At the DFT-PBEsol level, NbW3 (P4/mmm) shows a density of electronic states g(E) within roughly 0.2 eV on either side of the Fermi level of 0.400 states/eV per atom, an average Fermi velocity of 7.915 10⁵ m/s, a VRH shear modulus G of 127.6 GPa, a Young's modulus (Voigt–Reuss–Hill average) of 333.1 GPa, a C11 of 484.9 GPa and a C12 of 186.8 GPa.
At the PET-MAD-S 1.6 (machine-learned potential) level, Al3In4P7 (R3m) shows a ΔEf of -0.50 eV/atom.
According to r²SCAN+SOC, Fr4ZnSb2 (R-3m) has an average volume per atom of 55.3 A^3/atom.
At the vdW-DF2 level, SnGeSe4 (C2) (remark: doubtful: it relaxed to a cell whose proportions differ from the given one's by over 8%) shows an average volume per atom of 32.6 A^3/atom.
According to AM05, cubic SnBaO3 (Pm-3m) has a calculated energy band gap of 0.24 eV. In experiments on it, the band gap is 2.99 eV (cubic perovskite, single crystal, 300 K, optical absorption).
At the optB88-vdW level, Ag2ZnCd (I-4m2) shows a density of electronic states g(E) within roughly 0.2 eV on either side of the Fermi level of 0.244 states/eV per atom and an average Fermi velocity of 12.85 10⁵ m/s.
At the BEEF-vdW level, K3Rb3OS2 (Fmm2) shows a directionally averaged hole effective mass (harmonic mean) of 0.986 mₑ.
At the DD-RSH-CAM level, GaPtTa (F-43m) (-1% uniaxial strain along [110]) shows a calculated energy band gap of 1.03 eV.
According to Stillinger-Weber (force field), CdHg3Zn2Se6 (P1) has a bulk modulus B0 of 56 GPa.
At the DFT-r2SCAN level, Sr2Ag2HfSe5 (C2/m) shows a polycrystalline transverse sound velocity of 2.055 km/s and a Debye temperature ΘD from the average sound velocity of 233.1 K.
At the DFT-PBEsol level, CuRh2Mg3 (P4/mmm) (remark: without LO-TO splitting) shows a highest phonon wavenumber at q = 0 (without LO–TO splitting) of 340 cm^-1.
At the r²SCAN+D3(BJ) level, GeSe2 (C222) shows a calculated energy band gap of 0.51 eV. In the lab, GeSe2 (amorphous) shows an optical gap of 2.18 eV (298 K, Tauc gap).
At the evGW@r²SCAN level, AlGa7S8 (P3m1) shows a calculated energy band gap of 2.59 eV.
At the DFT-r2SCAN level, ZrVCN (I41md) (on the lattice of VNbCN) shows an avg. NN distance rNN of 2.085 Å and an avg. NN distance at the Zr site (6 neighbors) of 2.180 Å.
According to DFT-HSE06, Al5Rh2Ru3 (P2/m) has an average volume per atom of 13.1 A^3/atom.
At the optPBE-vdW level, Mg3RhCd2 (P4/mmm) (on the lattice of Mg3RhAg2) shows a density of electronic states g(E) within roughly 0.2 eV on either side of the Fermi level of 0.318 states/eV per atom.